Simulation summary

1. RuIr3 in Pm-3m: PBEsol electron-phonon coupling constant λ 0.428, electrons' mean free path at 300 K 8.110 nm
2. Zr3Al in #59, cell parameters taken from Zr3Sn: r2SCAN electron-phonon coupling constant λ 0.710, electrons' mean free path at 300 K 1.935 nm
3. SrAuZn in #74, cell parameters taken from SrRhZn: r2SCAN electron-phonon coupling constant λ 0.505, electrons' mean free path at 300 K 6.244 nm
4. HfV2Mo3 in #65: r2SCAN electron-phonon coupling constant λ 0.669, electrons' mean free path at 300 K 4.551 nm
5. CuAg in #227: r2SCAN electron-phonon coupling constant λ 0.219, electrons' mean free path at 300 K 26.80 nm
6. Mo7Ge in #200: r2SCAN electron-phonon coupling constant λ 0.741, electrons' mean free path at 300 K 2.626 nm
7. Zr3Ga in #223, cell parameters taken from Ti3Ga: PBEsol electron-phonon coupling constant λ 0.870, electrons' mean free path at 300 K 2.324 nm
8. RhAuCu4 in #216: r2SCAN electron-phonon coupling constant λ 0.222, electrons' mean free path at 300 K 15.38 nm
9. Ru4Al3Ge in Pmmm: r2SCAN electron-phonon coupling constant λ 0.324, electrons' mean free path at 300 K 9.919 nm
10. ScIrCu6 in #225: r2SCAN electron-phonon coupling constant λ 0.323, electrons' mean free path at 300 K 5.762 nm
11. Hf3TaN4 in #25, +2.25% [100] uniaxial strain: PBEsol electron-phonon coupling constant λ 0.427, electrons' mean free path at 300 K 6.929 nm
12. ZrTa3B4 in #25: r2SCAN electron-phonon coupling constant λ 0.253, electrons' mean free path at 300 K 12.78 nm
13. HfPdAgAl in #216: r2SCAN electron-phonon coupling constant λ 0.551, electrons' mean free path at 300 K 4.656 nm
14. Mo3Ni in Pm-3n: r2SCAN electron-phonon coupling constant λ 1.178, electrons' mean free path at 300 K 1.770 nm
15. α-Al, sheared by +1.12% between the [001] and [110] axes: PBEsol electron-phonon coupling constant λ 0.416, electrons' mean free path at 300 K 22.53 nm; vs observed: unstrained Al (Fm-3m): electron–phonon coupling constant = 0.38 (by McMillan's formula, inverted McMillan formula from Tc and the Debye temperature)
16. Cu2IrAg in #47, cell parameters taken from Ru2IrAg: PBEsol electron-phonon coupling constant λ 0.522, electrons' mean free path at 300 K 5.029 nm